DFT results

crystal & space group & measured & theory & result \\
\hline
ordered HfSe1.5S1.5 & Pm, monoclinic & - & Boltzmann equation in r²SCAN+rVV10 & proportion of κ_L due to wave-like phonon tunnelling at room temperature (Boltzmann equation, r2SCAN) 1.00 %; κ_L anisotropy (max/min) at room temperature from the r²SCAN phonon BTE 14.47; lattice thermal conductivity along the least conductive direction at room temperature (dispersion-corrected r2SCAN) 1.14 W m⁻¹ K⁻¹; mode-averaged phonon linewidth normalized by frequency at room temperature in r2SCAN with van der Waals corrections 1.1 %; isotropic average of the lattice thermal conductivity tensor at room temperature (Boltzmann transport, r2SCAN meta-GGA) 8.22 W m⁻¹ K⁻¹ \\
MgBe2Cl6 & I-42d, tetragonal & - & Boltzmann equation in r²SCAN & proportion of κ_L due to wave-like phonon tunnelling at room temperature (Boltzmann equation, r2SCAN) 20.13 %; κ_L anisotropy (max/min) at room temperature from the r²SCAN phonon BTE 1.12; lattice contribution to the thermal conductivity along the least conducting axis at room temperature, calculated by solving the BTE with the r²SCAN functional 1.13 W m⁻¹ K⁻¹; mean fractional phonon linewidth at room temperature from r²SCAN Boltzmann transport calculations 3.00 %; r2SCAN direction-averaged lattice thermal conductivity κ_L at room temperature 1.22 W m⁻¹ K⁻¹ \\
Ca2In2O5 & Pnma, orthorhombic & - & Boltzmann equation in r²SCAN & proportion of κ_L due to wave-like phonon tunnelling at room temperature (Boltzmann equation, r2SCAN) 13.08 %; κ_L anisotropy (max/min) at room temperature from the r²SCAN phonon BTE 1.18; lattice contribution to the thermal conductivity along the least conducting axis at room temperature, calculated by solving the BTE with the r²SCAN functional 3.68 W m⁻¹ K⁻¹; mean fractional phonon linewidth at room temperature from r²SCAN Boltzmann transport calculations 2.26 %; isotropic average of the lattice thermal conductivity tensor at room temperature (Boltzmann transport, r2SCAN meta-GGA) 3.91 W m⁻¹ K⁻¹ \\
CePd6O8 & Immm, orthorhombic & - & Boltzmann equation in r²SCAN & proportion of κ_L due to wave-like phonon tunnelling at room temperature (Boltzmann equation, r2SCAN) 1.20 %; κ_L anisotropy (max/min) at room temperature from the r²SCAN phonon BTE 1.80; lattice contribution to the thermal conductivity along the least conducting axis at room temperature, calculated by solving the BTE with the r²SCAN functional 13.72 W m⁻¹ K⁻¹; mean fractional phonon linewidth at room temperature from r²SCAN Boltzmann transport calculations 0.63 %; r2SCAN direction-averaged lattice thermal conductivity κ_L at room temperature 19.3 W m⁻¹ K⁻¹ \\
BiSbTe3 & R3m, rhombohedral & BiSbTe3 (R-3m): thermal conductivity = 1 W/(m K) (lattice part, p-type) & Boltzmann equation in r²SCAN+rVV10 & proportion of κ_L due to wave-like phonon tunnelling at room temperature (Boltzmann equation, r2SCAN) 7.56 %; κ_L anisotropy (max/min) at room temperature from the r²SCAN phonon BTE 2.95; lattice contribution to the thermal conductivity along the least conducting axis at room temperature, calculated by solving the BTE with the r²SCAN functional 0.63 W m⁻¹ K⁻¹; mean fractional phonon linewidth at room temperature from r²SCAN Boltzmann transport calculations 2.77 %; isotropic average of the lattice thermal conductivity tensor at room temperature (Boltzmann transport, r2SCAN meta-GGA) 1.44 W m⁻¹ K⁻¹ \\
PbPtSe3 & P21/m, monoclinic & - & Boltzmann equation in r²SCAN+rVV10 & proportion of κ_L due to wave-like phonon tunnelling at room temperature (Boltzmann equation, r2SCAN) 1.80 %; mean fractional phonon linewidth at room temperature from r²SCAN Boltzmann transport calculations 0.96 % \\
W2SeS3 & P63/mmc & - & Boltzmann equation in r²SCAN+D4 & proportion of κ_L due to wave-like phonon tunnelling at room temperature (Boltzmann equation, r2SCAN) 1.00 %; isotropic average of the lattice thermal conductivity tensor at room temperature (Boltzmann transport, r2SCAN meta-GGA) 51.19 W m⁻¹ K⁻¹; mode-averaged phonon linewidth normalized by frequency at room temperature in r2SCAN with van der Waals corrections 0.2 %; lattice contribution to the thermal conductivity along the least conducting axis at room temperature, calculated by solving the BTE with the r²SCAN functional 2.45 W m⁻¹ K⁻¹; ratio of the largest to the smallest principal lattice thermal conductivity at room temperature in r2SCAN with van der Waals interactions 30.9 \\
HgCd2ZnSe4 & Pmn21, orthorhombic & - & Boltzmann equation in r²SCAN+rVV10 & proportion of κ_L due to wave-like phonon tunnelling at room temperature (Boltzmann equation, r2SCAN) 9.18 %; κ_L anisotropy (max/min) at room temperature from the r²SCAN phonon BTE 1.15; lattice contribution to the thermal conductivity along the least conducting axis at room temperature, calculated by solving the BTE with the r²SCAN functional 1.18 W m⁻¹ K⁻¹; mode-averaged phonon linewidth normalized by frequency at room temperature in r2SCAN with van der Waals corrections 3.9 %; isotropic average of the lattice thermal conductivity tensor at room temperature (Boltzmann transport, r2SCAN meta-GGA) 1.28 W m⁻¹ K⁻¹ \\
GaAlGeSiAs2 & P3m1, trigonal & - & Boltzmann equation in r²SCAN & proportion of κ_L due to wave-like phonon tunnelling at room temperature (Boltzmann equation, r2SCAN) 0.29 %; κ_L anisotropy (max/min) at room temperature from the r²SCAN phonon BTE 1.39; lattice contribution to the thermal conductivity along the least conducting axis at room temperature, calculated by solving the BTE with the r²SCAN functional 37.97 W m⁻¹ K⁻¹; mean fractional phonon linewidth at room temperature from r²SCAN Boltzmann transport calculations 0.30 %; r2SCAN direction-averaged lattice thermal conductivity κ_L at room temperature 47.9 W m⁻¹ K⁻¹ \\
Al2(CN2)3 & R-3c, rhombohedral & - & Boltzmann equation in r²SCAN & proportion of κ_L due to wave-like phonon tunnelling at room temperature (Boltzmann equation, r2SCAN) 4.76 %; κ_L anisotropy (max/min) at room temperature from the r²SCAN phonon BTE 1.50; lattice contribution to the thermal conductivity along the least conducting axis at room temperature, calculated by solving the BTE with the r²SCAN functional 12.59 W m⁻¹ K⁻¹; mean fractional phonon linewidth at room temperature from r²SCAN Boltzmann transport calculations 1.11 %; isotropic average of the lattice thermal conductivity tensor at room temperature (Boltzmann transport, r2SCAN meta-GGA) 14.68 W m⁻¹ K⁻¹ \\
Zr3WN6 & Cmc21, orthorhombic & - & Boltzmann equation in r²SCAN & proportion of κ_L due to wave-like phonon tunnelling at room temperature (Boltzmann equation, r2SCAN) 6.39 %; ratio of the largest to the smallest principal lattice thermal conductivity at room temperature calculated with r2SCAN 1.7; lowest directional κ_L at room temperature (r2SCAN) 4.63 W m⁻¹ K⁻¹; mode-averaged phonon linewidth normalized by frequency at room temperature with the r2SCAN meta-GGA 1.7 %; isotropic average of the lattice thermal conductivity tensor at room temperature (Boltzmann transport, r2SCAN meta-GGA) 6.48 W m⁻¹ K⁻¹ \\
ordered CdSe0.5S0.5 & Pmc21, orthorhombic & - & Boltzmann equation in r²SCAN & proportion of κ_L due to wave-like phonon tunnelling at room temperature (Boltzmann equation, r2SCAN) 1.00 %; κ_L anisotropy (max/min) at room temperature from the r²SCAN phonon BTE 1.16; lattice contribution to the thermal conductivity along the least conducting axis at room temperature, calculated by solving the BTE with the r²SCAN functional 6.91 W m⁻¹ K⁻¹; mean fractional phonon linewidth at room temperature from r²SCAN Boltzmann transport calculations 2.20 %; isotropic average of the lattice thermal conductivity tensor at room temperature (Boltzmann transport, r2SCAN meta-GGA) 7.51 W m⁻¹ K⁻¹; r2SCAN orientationally averaged lattice thermal conductivity κ_lat for 50 nm grains at room temperature 2.3 W m⁻¹ K⁻¹ \\
ZnSnN2 & Pmc21, orthorhombic & - & Boltzmann equation in r²SCAN & proportion of κ_L due to wave-like phonon tunnelling at room temperature (Boltzmann equation, r2SCAN) 0.17 %; κ_L anisotropy (max/min) at room temperature from the r²SCAN phonon BTE 1.30; lattice contribution to the thermal conductivity along the least conducting axis at room temperature, calculated by solving the BTE with the r²SCAN functional 47.48 W m⁻¹ K⁻¹; mean fractional phonon linewidth at room temperature from r²SCAN Boltzmann transport calculations 0.40 %; r2SCAN direction-averaged lattice thermal conductivity κ_L at room temperature 53.8 W m⁻¹ K⁻¹ \\
CaIn2O4 & Fd-3m & - & Boltzmann equation in r²SCAN & proportion of κ_L due to wave-like phonon tunnelling at room temperature (Boltzmann equation, r2SCAN) 4.00 %; κ_L anisotropy (max/min) at room temperature from the r²SCAN phonon BTE 1.00; lattice contribution to the thermal conductivity along the least conducting axis at room temperature, calculated by solving the BTE with the r²SCAN functional 14.69 W m⁻¹ K⁻¹; mode-averaged phonon linewidth normalized by frequency at room temperature with the r2SCAN meta-GGA 1.6 %; r2SCAN direction-averaged lattice thermal conductivity κ_L at room temperature 14.69 W m⁻¹ K⁻¹ \\
Bi2SeS2 & R-3m, rhombohedral & Bi2SeS2 (Pnma): thermal conductivity = 0.87 W/(m K) (polycrystal, 99% dense, 295 K, less the electrons' part, laser flash) & Boltzmann equation in r²SCAN+rVV10 & proportion of κ_L due to wave-like phonon tunnelling at room temperature (Boltzmann equation, r2SCAN) 6.00 %; ratio of the largest to the smallest principal lattice thermal conductivity at room temperature in r2SCAN with van der Waals interactions 3.3; lattice contribution to the thermal conductivity along the least conducting axis at room temperature, calculated by solving the BTE with the r²SCAN functional 0.94 W m⁻¹ K⁻¹; mode-averaged phonon linewidth normalized by frequency at room temperature in r2SCAN with van der Waals corrections 3.5 %; isotropic average of the lattice thermal conductivity tensor at room temperature (Boltzmann transport, r2SCAN meta-GGA) 2.39 W m⁻¹ K⁻¹ \\
Cs8AuTl6In5 & C2/c, monoclinic & - & Boltzmann equation in r²SCAN+rVV10 & proportion of κ_L due to wave-like phonon tunnelling at room temperature (Boltzmann equation, r2SCAN) 35.95 %; κ_L anisotropy (max/min) at room temperature from the r²SCAN phonon BTE 1.07; lattice contribution to the thermal conductivity along the least conducting axis at room temperature, calculated by solving the BTE with the r²SCAN functional 0.20 W m⁻¹ K⁻¹; mean fractional phonon linewidth at room temperature from r²SCAN Boltzmann transport calculations 5.77 %; average lattice thermal conductivity at room temperature (r2SCAN+rVV10) 0.21 W m⁻¹ K⁻¹ \\